Computed values

## CuSr2CBr (space group No. 123)
DFT (PBE) results
volume: 23.5 Å³ per atom

## rutile FeF2
PET-OMat-S (machine-learned potential) results
volume: 12.8 Å³ per atom
experiment: volume 12.17 Å³/atom (diffraction)

## hexagonal ZnSe, under biaxial strain of -1% in the (0001) plane
DFT (PBEsol) results
volume: 22.0 Å³ per atom
experiment: unstrained ZnSe (P63mc): volume 22.39 Å³/atom (diffraction)

## Ba2ZrTiO6 (space group P4/mmm), +3% uniaxial strain along [110]
DFT (PBEsol) results
volume: 13.8 Å³ per atom

## Ti2W5 (space group No. 69)
EAM (force field) results
volume: 16.3 Å³ per atom

## CrPt2CoO4 (space group C2/m)
DFT (PBEsol) results
volume: 10.5 Å³ per atom

## wurtzite AlAs (space group P63mc)
PBEsol+D3(BJ) results
volume: 22.7 Å³ per atom
experiment: AlAs (F-43m): volume 22.67 Å³/atom (diffraction)

## BaFeO3 (space group No. 194)
DFT (PBEsol) results
volume: 13.1 Å³ per atom
experiment: BaFeO3 (R3m): volume 13.08 Å³/atom (293 K, diffraction)

## RbBiO2 (space group No. 166)
DFT (r2SCAN) results
volume: 18.6 Å³ per atom

## awaruite (Ni3Fe)
TPSS results
volume: 10.7 Å³ per atom
experiment: volume 11.14 Å³/atom (diffraction)

## Hf2ZrS5Te (space group No. 156), under biaxial strain of +0.8% in the (0001) plane
PBE+D3(BJ) results
volume: 22.9 Å³ per atom

## HgZnS2 (space group P3m1)
DFT-LDA results
volume: 21.3 Å³ per atom

## Zr3TaAl2C2 (space group P3m1), -0.75% uniaxial strain along [0001]
CHGNet 0.3.0 (machine-learned potential) results
volume: 16.5 Å³ per atom

## Sn3Ge2C (space group No. 156), under biaxial strain of -1.2% in the (0001) plane
rev-vdW-DF2 results
volume: 22.9 Å³ per atom

## RuGe2 (space group Fm-3m)
DFT (PBEsol) results
volume: 16.8 Å³ per atom

## Cd2SeTe (space group P4/mmm)
DFT (PBEsol) results
volume: 24.6 Å³ per atom

## HfZrTiN3 (space group Imm2)
DFT (PBE) results
volume: 11.2 Å³ per atom

## TiNbSi2 (space group No. 123)
PET-MAD-S 1.6 (machine-learned potential) results
volume: 16.5 Å³ per atom

## BaPbZr2O6 (space group No. 25)
PBE+U results
volume: 15.1 Å³ per atom

## CoNi2Si6 (space group No. 71), external pressure of 2.5 GPa
DFT (PBEsol) results
volume: 12.5 Å³ per atom

## Cd4SeTe3 (space group R3m), +2% biaxial strain in the (10-10) plane
optB88-vdW results
volume: 35.7 Å³ per atom

## W2SSe3 (space group P-6m2), P-6m2 order with 20% unlike pairs
PET-OMat-S+D3(BJ) (machine-learned potential) results
volume: 19.4 Å³ per atom

## wurtzite InSb, under biaxial strain of +1.6% in the (0001) plane
DFT (PBE) results
volume: 37.4 Å³ per atom
experiment: unstrained InSb (F-43m): volume 33.98 Å³/atom (diffraction)

## Li3BiFe2O6 (space group C2/m)
PBE+U results
volume: 11.1 Å³ per atom